Formula, Space group, Case, Method, Remark, Result, observed
NiAs-type MnSe, P6₃/mmc, "(0001) in-plane biaxial strain of +3%, no out-of-plane cell relaxation", DFT (PBEsol), -, "calculated direct gap E_g,dir 0.565 eV", MnSe (F-43m): band gap = 3.4 eV (film)
HgIr₄Mn₂Ge, R-3m, (0001) in-plane biaxial strain of -1.5%, PET-OMat-S (machine-learned potential), -, ΔE vs. the undeformed cell 6.951 meV/atom; ⟨σ_∥⟩ (tension positive) -4.932 GPa, -
TaNbC₂, P4/mmm, -, DFT (PBEsol), -, lowest Γ-point phonon frequency excluding acoustic modes (imaginary reported as negative) 183.7 1/cm, -
Nb₅Ta₃P₈, P3m1, -, PET-OMat-S (machine-learned potential), without LO-TO splitting, ω_max(Γ) 405 1/cm, -
ZnCd₇S₄Te₄, R3m, +3% uniaxial deformation along [0001], PET-OMat-S (machine-learned potential), -, "ΔE vs. the undeformed cell 4.936 meV/atom; σ (uniaxial, tension positive) 1.796 GPa", -
Bi₂AlIn, R3m, (0001) in-plane biaxial strain of +0.8%, DFT (PBEsol), doubtful, DOS near E_F (about ±0.2 eV) 0.044 states/eV per atom, -
SbSe2, C2/c, -, DFT (PBEsol), -, mean atomic volume 28 Å3/atom, -
Zr2Sn3Se10, C2/m, +2% biaxial strain in the (100) plane, DFT-LDA, doubtful, DOS near E_F (about ±0.4 eV) 0.280 states/eV per atom, -